DFT results

[GGA-PBEsol] In2CS (P3m1), +1% biaxial strain in the (0001) plane: average volume per atom = 20.9 Å^3/atom
[rev-vdW-DF2] WCrO6 (P21/m), +1% biaxial strain in the (001) plane: average volume per atom = 12.3 Å^3/atom
[r²SCAN] Li8PbO6 (R-3), at 2.5 GPa: average volume per atom = 8.9 Å^3/atom; vs measured: Li8PbO6 (R-3) at ambient pressure: volume 9.24 Å³/atom (diffraction)
[r²SCAN] bcc palladium: average volume per atom = 15.1 Å^3/atom; vs measured: Pd (Fm-3m): volume 14.75 Å³/atom (diffraction)
[GGA-PBE] SnSi7 (P-43m): average volume per atom = 22.1 Å^3/atom
[PET-OMat-S+D3(BJ) (machine-learned potential)] trigonal cesium hexafluorotitanate(IV) (Cs₂TiF₆) (P3̄m1), biaxially strained by -0.75% in the (0001) plane: average volume per atom = 18.7 Å^3/atom; vs measured: unstrained Cs2TiF6 (P-3m1): volume 18.59 Å³/atom (295 K, diffraction)
[MACE-MPA-0 (machine-learned potential)] tetragonal bismuth oxyselenide (Bi₂O₂Se) (I4/mmm): average volume per atom = 19.1 Å^3/atom; vs measured: volume 18.49 Å³/atom (diffraction)
[GGA-PBEsol] PbSrTi2O6 (P4/mmm): average volume per atom = 11.9 Å^3/atom